Simulation summary

formula	space group	case	lab value	functional	remark	result
AgCoSe2	I-42d	-	-	HSEsol	-	net spin moment 0.25 Bohr magnetons per atom
Sr2Lu2AgAuS6	Amm2	-	-	HSE	-	cell volume per atom 22.5 Å³/atom
BaCuGe	P6_3/mmc	-	-	GGA-PBEsol	-	cell volume per atom 25.0 Å³/atom
Ba3La	P4/mmm	-	-	GGA-PBEsol	-	min. optical phonon freq. at Γ (imag. as negative) 38.78 cm^-1
HfO2	P4_2/nmc	ε_biax = -1.2% in the (100) plane	unstrained HfO2 (P21/c): volume 11.53 Å³/atom (diffraction)	PET-MAD-S 1.6+D3(BJ) (machine-learned potential)	-	cell volume per atom 10.9 Å³/atom
PbMg3Se2Te2	Amm2	-	-	DFT-LDA	-	cell volume per atom 30.0 Å³/atom
CoPtNiAl3	P4mm	-	-	PBEsol+DMFT	-	largest long-lived d-shell local moment in the paramagnetic state 0.186 μB; largest instantaneous d-shell moment m_inst 1.330 μB; ratio of the quasiparticle effective mass to the band mass 1.222
Sn5Ge2Si3	Imm2	(100)-plane biaxial strain: -2.4%, cell clamped out of plane	-	r²SCAN	-	min. optical phonon freq. at Γ (imag. as negative) 26.67 cm^-1
W2P3	P-6m2	-	-	r2SCAN+SOC	-	average DOS within approximately ±0.2 eV of the Fermi level 0.223 states/eV per atom
CdI2-type SiS2	P-3m1	[11-20] axis strained uniaxially by -0.5%	unstrained SiS2 (bulk chain structure of edge-sharing tetrahedra, Ibam): highest zone-centre phonon 630 cm⁻¹ (Raman)	PBEsol+D3(BJ)	without LO-TO splitting	maximum zone-center phonon frequency (no LO-TO splitting) 588 cm^-1
Ba2LaNbO6	C2/m	[100] axis strained uniaxially by +1%	unstrained Ba2LaNbO6 (C2/m): volume 15.61 Å³/atom (300 K, diffraction)	r²SCAN	-	cell volume per atom 16.3 Å³/atom
GaSe	Pnnm	-	GaSe (P-6m2): thermal conductivity 2 W/(m K) (single crystal, along c, 300 K, read from curves of Guseinov & Rasulov 1966)	PET-MAD-S 1.6 (machine-learned potential)	-	average κ_L at 300 K 5.367 W/m-K; direction-averaged lattice contribution to the thermal conductivity at 300 K with every element isotopically pure 5.460 W/m-K
ReCoB2	Amm2	-	-	MACE-MPA-0 (machine-learned potential)	-	Hill shear modulus 106.8 GPa; VRH-averaged elastic modulus E 290.1 GPa; Poisson's ratio (Voigt–Reuss–Hill average) 0.358; v_L (polycrystal) 6.281 km/s; aggregate shear-wave velocity V_S 2.953 km/s; θ_D from elastic constants 475.0 K
CaZn2SeO6	R3	-	-	r²SCAN	-	calculated VBM–CBM gap 2.40 eV
Ni9CuAg2	C2/m	-	-	MACE-MPA-0 (machine-learned potential)	-	compression modulus 175 GPa
TiSi5C6	P3m1	-	-	GGA-PBEsol	-	conduction-band effective mass 1.37 mₑ